crystal	space group	system	functional	remark	volume [Å³/atom]	experiment
W₂Ta₃	Fmmm, #69	-2% [100] uniaxial strain	DFT (r2SCAN)	-	17.0	-
HgSO₄	F4̄3m, #216	-	DFT (PBE)	-	25.7	HgSO4 (Pmn21): volume = 12.65 Å³/atom (diffraction)
In3Sn2	Fmmm	+0.8% biaxial strain in the (001) plane	SevenNet-0 (machine-learned potential)	doubtful: it relaxed to a cell whose proportions differ from the given one's by over 8%	27.6	-
KCuMoN2	P-4m2	-1% uniaxial strain along [100]	SevenNet-l3i5 (machine-learned potential)	-	16.6	-
TaNb₂C₃	C2/m, #12	Immm-type ordering	DFT (PBE)	-	11.3	-
Mn2Ti4O9F2	C2/m	-	PBE+U	-	12.5	-
NbVNi6	C2/m	-2% uniaxial strain along [001]	MACE-MPA-0 (machine-learned potential)	-	11.9	-
CdCl₂	R3̄m, #166	(0001) biaxial strain, ε = +1%	DFT-LDA	-	23.6	unstrained CdCl2 (R-3m): volume = 24.94 Å³/atom (diffraction)
Nb₄As₃P	C2, #5	-	PET-MAD-S 1.6+D3(BJ) (machine-learned potential)	-	16.9	-
tetragonal BaTiO₃	-	-	LAK	-	13.5	volume = 12.85 Å³/atom (diffraction)
Ti₂NbN₃	Immm, #71	(001) biaxial strain, ε = +2.25%	DFT (r2SCAN)	-	10.2	-
ZrTiSe₄	P4̄m2, #115	-	MACE-MPA-0 (machine-learned potential)	-	22.7	ZrTiSe4 (P2/m): volume = 23.13 Å³/atom (diffraction)
Ba3WO6	R-3	-0.8% biaxial strain in the (0001) plane	DFT (r2SCAN)	-	18.4	-
Ti2HfMoSi4	Pmm2	-	DFT (r2SCAN)	-	15.5	-
Sb2WO6	Aea2	-	DFT-LDA	-	13.1	Sb2WO6 (P-1): volume = 14.04 Å³/atom (295 K, diffraction)
AgScSTe	P1, #1	-	PET-OMat-S (machine-learned potential)	-	28.9	-